crystal	symmetry	case	theory	result	measured
trigonal Zn3Cd3SeTe5	P3m1, trigonal	uniaxial strain ∥ [0001]: +3%	r²SCANh	calculated band-gap energy 1.1 eV	-
tetragonal Pt5PdCo2	I4/mmm, tetragonal	-	PBEsol	volume per atom 14 A^3/atom	-
tetragonal ordered In0.5Sc0.5N	I-42d, tetragonal	-	PBEsol	Debye temperature ΘD from the average sound velocity 394.6 K	-
trigonal LiGeP	P3m1, trigonal	-	r²SCAN	calculated density 3.226 g/cm³; mean nearest-neighbour distance 2.489 Å; lattice parameter a 3.563 Å; c 5.174 Å; average of the 6 shortest interatomic distances from the Li site 2.863 Å	-
rhombohedral Ag6SrF8	R-3, rhombohedral	uniaxial strain ∥ [1-100]: +3%	PET-MAD-S 1.6 (machine-learned potential)	volume per atom 16 A^3/atom	-
tetragonal Ru5CoW2	I4/mmm, tetragonal	-	PET-OMat-S (machine-learned potential)	second-order elastic constant C44 206.5 GPa; max. Γ phonon freq. (computed cell) 253.6 cm^-1; Hill-averaged Poisson ratio 0.278; vL (polycrystal) 5.951 km/s; isotropic aggregate VS 3.300 km/s; Debye temperature ΘD from the average sound velocity 454.5 K	-
rucklidgeite (Bi2PbTe4)	-	-	LDA	formation energy -0.3 eV per atom	formation enthalpy = -168.5 kJ/mol (298 K)
tetragonal SiS2	I-42d, tetragonal	-	PET-OMAD-S (machine-learned potential)	formation energy -0.7 eV per atom	SiS2 (Ibam): formation enthalpy = -250 kJ/mol (298 K, thermochemical tables)